First-principles data

At the DD-RSH-CAM level, SrCaAg$_{4}$S$_{4}$ (C2/m) shows a computed E$_{g}$ of 2.23 eV.
At the DD-RSH-CAM level, tetragonal CHN (at 6 GPa) shows a computed lowest direct band-gap energy E$_{dir}$ of 9.491 eV.
According to r2SCAN+rVV10, MnPbSeTe (P4mm) (remark: not the ground state) has a mean atomic volume of 28.3 A^3/atom.
According to PET-OMAD-S (machine-learned potential), LaPt$_{2}$Al (R-3m) has a lowest optical phonon frequency at Γ (imaginary shown as negative) of 75.78 1/cm.
At the GFN1-xTB (tight binding) level, Ti$_{4}$WC$_{4}$ (I4/m) shows a mean atomic volume of 10.4 A^3/atom.
According to DFT-LDA, WGe$_{3}$O$_{8}$ (Immm) (remark: doubtful: it includes the strain energy of another functional's geometry) has a formation energy of -2.02 eV per atom.
According to DFT (PBEsol), La$_{4}$PdAg$_{3}$ (P4/mmm) has a mean atomic volume of 25.7 A^3/atom.
According to DFT (PBEsol), layered lithium cobalt dioxide (R-3m) has a mean atomic volume of 7.9 A^3/atom. In the lab, LiCoO2 (R-3m) shows a volume of 8.06 Å³/atom (diffraction).
At the DFT (PBEsol) level, barium monoferrite (BaFe$_{2}$S$_{4}$) shows a largest atomic spin magnetic moment of 2.120 μB.
At the hybrid DFT (HSE06) level, Al$_{4}$PAs$_{2}$Sb (Pmm2) shows a computed lowest direct band-gap energy E$_{dir}$ of 1.457 eV.
At the hybrid DFT (HSE06) level, Zr$_{3}$W$_{2}$ (I4/mmm) shows an elastic stiffness coefficient c$_{33}$ of 109.6 GPa, an elastic stiffness coefficient c$_{44}$ of 25.06 GPa, a VRH Poisson's ratio of 0.368, a speed of sound (longitudinal, polycrystalline) of 3.789 km s⁻¹, a v$_{t}$ (polycrystal) of 1.729 km s⁻¹ and a θ$_{D}$ from elastic constants of 214.0 K.
According to DFT (r2SCAN), InAl$_{5}$P$_{6}$ (C222) has a formation energy of -0.68 eV per atom.
At the hybrid DFT (HSE06) level, BaLaAgS$_{3}$ (Cmcm) (+3% uniaxial strain along [001], other dimensions held) (remark: without LO-TO splitting) shows a highest Γ-point phonon frequency of 263 1/cm.
At the SevenNet-0 (machine-learned potential) level, GaAlSe$_{3}$ (Cc) shows a mean atomic volume of 26.1 A^3/atom.
According to optB88-vdW, MgCd$_{2}$Ti$_{3}$Ru$_{3}$Ir$_{3}$ (Imm2) has a D(E) averaged from about 0.4 eV below to about 0.4 eV above E$_{F}$ of 0.780 states/eV per atom.
At the HSE12+SOC level, Ba$_{2}$IrO$_{4}$ (I4/mmm) (-0.5% biaxial strain in the (110) plane) shows a D(E) averaged from about 0.2 eV below to about 0.2 eV above E$_{F}$ of 0.161 states/eV per atom, a strain energy per atom of 0.524 meV per atom and a half-trace of the in-plane stress tensor (compression negative) of -1.137 GPa.
According to PET-OMAD-S (machine-learned potential), HfMoCN (P31m) has a lowest optical phonon frequency at Γ (imaginary shown as negative) of 137.4 1/cm.
According to r2SCAN+rVV10, MnCo$_{4}$Ga$_{3}$ (R-3m) has a D(E) averaged from about 0.2 eV below to about 0.2 eV above E$_{F}$ of 0.532 states/eV per atom, a spin polarization near the Fermi level of 27.68 % and a largest atomic spin magnetic moment of 3.335 μB.
According to hybrid DFT (HSE06), Ag$_{3}$Ga (Pm-3m) (+1.6% biaxial strain in the (111) plane) (remark: without LO-TO splitting) has a highest Γ-point phonon frequency of 150 1/cm.
At the r2SCAN+SOC level, Ta3Nb5AlGaGe2 (P1) shows a formation energy of -0.36 eV per atom.
According to PET-OMat-S (machine-learned potential), Ir5RhCo4 (Amm2) has a mean atomic volume of 13.0 A^3/atom.
According to DFT (r2SCAN), Heusler TaNi$_{2}$Al (on the lattice of HfNi2Al) has a total magnetic moment per atom of 0.00 μ_B/atom.
At the hybrid DFT (HSE06) level, copper shows a D(E) averaged from about 0.2 eV below to about 0.2 eV above E$_{F}$ of 0.223 states/eV per atom and a ⟨v$_{F}$⟩ of 14.84 10⁵ m/s.
At the DFT (PBEsol) level, Zn$_{2}$SnSiAsP$_{3}$ (P1) shows a Γ-point frequency of the computational cell's topmost phonon branch of 452.2 1/cm and a mixing enthalpy with respect to I-4 Zn$_{2}$SnSiAs$_{4}$ and I-4 Zn$_{2}$SnSiP$_{4}$ of 3.069 meV per atom.
According to SevenNet-l3i5 (machine-learned potential), Sc$_{2}$O$_{2}$Se (P-3m1) has a polycrystalline shear modulus in the Voigt-Reuss-Hill approximation of 48.98 GPa, a Young's modulus (Voigt–Reuss–Hill average) of 127.3 GPa, an elastic stiffness coefficient c$_{11}$ of 166.8 GPa, an elastic stiffness coefficient c$_{12}$ of 77.33 GPa, an elastic stiffness coefficient c$_{13}$ of 70.72 GPa and an elastic stiffness coefficient c$_{33}$ of 182.4 GPa.
At the vdW-DF3-opt2 level, MgPbSe2 (P-3m1) shows an electron effective mass of 0.27 m0.
According to DFT (r2SCAN), Ti$_{6}$ZnTe$_{2}$ (P-62m) has a formation energy of -0.43 eV per atom.
At the hybrid DFT (HSE06) level, In2Ga3As3Sb2 (R3m) shows a formation energy of -0.29 eV per atom.
According to DFT (r2SCAN), Pb$_{3}$ZnSTe$_{3}$ (R3m) has a formation energy of -0.40 eV per atom.
According to DFT (PBEsol), AlB2-type scandium diboride has a D(E) averaged from about 0.2 eV below to about 0.2 eV above E$_{F}$ of 0.308 states/eV per atom, a ⟨v$_{F}$⟩ of 6.052 10⁵ m/s, a polycrystalline shear modulus in the Voigt-Reuss-Hill approximation of 203.0 GPa, a Young's modulus (Voigt–Reuss–Hill average) of 455.4 GPa, an elastic stiffness coefficient c$_{11}$ of 512.7 GPa and an elastic stiffness coefficient c$_{12}$ of 49.29 GPa. When ScB2 (P6/mmm) is measured, the Young's modulus is 480 GPa (experiment quoted from Levchenko et al.).
According to r2SCAN+D3(BJ)-ATM, ZrTiBr$_{8}$ (P2) has a lowest optical phonon frequency at Γ (imaginary shown as negative) of 31.09 1/cm, a one-third of the trace of the high-frequency dielectric tensor of 4.111 and a mean long-wavelength refractive index of 2.027.
At the DFT (PBEsol) level, Ge$_{9}$Si$_{5}$ (R3m) shows a direction-averaged hole mass m$_{h}$ (harmonic mean) of 0.114 m0, a polycrystalline shear modulus in the Voigt-Reuss-Hill approximation of 54.78 GPa, a Young's modulus (Voigt–Reuss–Hill average) of 132.9 GPa, an elastic stiffness coefficient c$_{11}$ of 158.2 GPa and an elastic stiffness coefficient c$_{12}$ of 41.63 GPa.